Calculated properties

compound	space group	system	theory	remark	result	expt.
Na3HgF6	R3	-	r²SCAN+D4	doubtful: the average over energy may be far from the value at the Fermi level itself, and can even change the other way	density of states within about 0.4 eV of the Fermi level 0.549 states/eV per atom	-
orthorhombic Ga5NiPdSr	Imm2, #44	(010) facet, thickness t = 14.2 Å	LDA	-	work function 3.89 eV	-
orthorhombic Cu3CaO4	Cmmm, #65	-	PBEsol+DMFT	-	largest lasting moment of a d shell in the paramagnet 0.469 μB; largest instantaneous moment of a d shell 0.912 μB	-
trigonal PbAgCsF6	P312, #149	Ga replacing Pb, doped with 16.7% gallium	r2SCAN	-	net spin moment of the cell 1 μB; largest spin moment on one atom 0.211 μB	-
trigonal Fe2ScBa3O9	P-3m1, #164	neutral vacant O site (next to 1 Fe), 30-atom supercell, referenced to the pure elements	HSE06	doubtful: it includes the strain energy of another functional's geometry	formation energy -0.77 eV	-
orthorhombic Pd2SrAs2P2	Immm, #71	-	PBEsol	-	calculated band gap 0.00 eV	-
orthorhombic Co10ZrLa	Pmmm, #47	neutral vacant Co site (site 1 of 5), 24-site supercell	PBEsol	-	density of states within about 0.4 eV of the Fermi level 1.358 states/eV per atom; spin polarisation near the Fermi level -61.48 %; net spin moment of the cell 24.81 μB; largest spin moment on one atom 1.516 μB	-
TiGeTe4	Cmc21	sheet, 1 layer	LDA	-	ionization potential 4.82 eV	-
tetragonal In5RuLa	P4/mmm, #123	neutral vacant La site, 28-atom supercell, referenced to the pure elements	r²SCAN-L	doubtful: it includes the strain energy of another functional's geometry	formation energy 3.12 eV	-
orthorhombic Sn4Cu3MgCa2	C222, #21	Hf replacing Ca, 1 out of 6	PET-OMAD-S (machine-learned potential)	-	substitution energy 1.84 eV	-
tetragonal CoHfSi	P4/nmm, #129	neutral native Si interstitial, 24-atom supercell, referenced to the pure elements	r2SCAN	-	formation energy 3.27 eV	-
tetragonal Sn4Cu	P4/nbm, #125	(101) facet, thickness t = 8.6 Å	PBEsol	-	surface energy 0.54 J/m²	-
Zr5S8	R-3m	neutral S vacancy (3-fold site), 26-atom cell	r2SCAN	-	density of states within about 0.4 eV of the Fermi level 0.453 states/eV per atom	-
tetragonal NbRbAsO5Cl	P4/nmm, #129	(100) facet, thickness t = 6.7 Å	r2SCAN	-	electron affinity 3.33 eV	-
monoclinic RhV4	C2/m, #12	(001) facet, thickness t = 13.1 Å	HSE06	doubtful: it includes the strain energy of another functional's geometry	surface energy 3.03 J/m²	-
tetragonal Al5RhCa	P4/mmm, #123	Pb replacing Al (12-fold site), 1 out of 20	PBEsol	-	substitution energy 0.07 eV	-
Ca2SnO4	Pbam	Bi substituting for Ca, 1 in 8	MS1	doubtful: it includes the strain energy of another functional's geometry	substitution energy 6.50 eV	-
CoNiCu	P4/nmm	(100) surface, 4.9 Å film	SCAN+rVV10	-	density of states within about 0.2 eV of the Fermi level 0.695 states/eV per atom; spin polarisation near the Fermi level -51.89 %; largest spin moment on one atom 1.996 μB	-
NpS2	P4/nmm	-	r2SCAN	-	density of states within about 0.4 eV of the Fermi level 0.803 states/eV per atom; spin polarisation near the Fermi level 77.12 %; largest spin moment on one atom 3.579 μB	-
rhombohedral CrTi3Cu2S8	R-3m, #166	Sb replacing S (next to 1 Cu and 3 Ti), 1 out of 16	PBEsol	not the ground state	density of states within about 0.4 eV of the Fermi level 0.413 states/eV per atom; largest spin moment on one atom 2.635 μB	-
monoclinic Hg5CdS3Se3	Cm, #8	-	PET-OMAD-S (machine-learned potential)	-	transverse speed of sound in a polycrystal 1.370 km/s; elastic Debye temperature 153.6 K	-
triclinic ordered TiMo4Ge1.5Si1.5	P1, #1	neutral vacant Si site (site 2 of 2), 32-site supercell	PBEsol	doubtful: it relaxed to a cell whose proportions differ from the given one's by over 8%	density of states within about 0.4 eV of the Fermi level 0.579 states/eV per atom	-
monoclinic In2Y7Se3	C2/m, #12	-	BLYP	doubtful: it includes the strain energy of another functional's geometry	formation energy -0.97 eV per atom	-
tetragonal ZrBaO3	I4/mcm, #140	Hf replacing Zr, 1 out of 8	evGW@r²SCAN	-	calculated widest gap near the Fermi level 4.899 eV; calculated gap between filled and empty levels 4.899 eV	undoped ZrBaO3 (Pm-3m): band gap = 4.93 eV (powder, diffuse reflectance)